Calculated properties

Task: estimate the r²SCAN+U+rVV10 result for Li2Co3O6 [P-3m1].
Answer: calculated min. direct gap 1.27 eV

Task: estimate the DFT-HSE06 result for orthorhombic NbLi3O4 [Pmn2_1].
Answer: calculated min. direct gap 7.11 eV and calculated band gap including spin-orbit coupling 6.93 eV

Task: estimate the r²SCAN+U+rVV10 result for rhombohedral Ti3WP6O24 [R3].
Answer: calculated min. direct gap 3.06 eV and calculated band gap including spin-orbit coupling 2.91 eV

Q: What does DFT-HSE06 give for hexagonal BAs [P-6m2]?
A: The calculated min. direct gap is 2.80 eV, the calculated band gap including spin-orbit coupling is 0.98 eV, the density is 5.17 g/cm^3 and the decomposition energy ΔE_d (compound minus competing phases) is 110 meV/atom.
Experiment gives BAs (zinc blende, F-43m) a smallest direct gap of 4.12 eV (300 K, spectroscopic ellipsometry). Experiment gives BAs (zincblende, F-43m) a band gap of 1.82 eV and a density of 5.22 g/cm³ (300 K).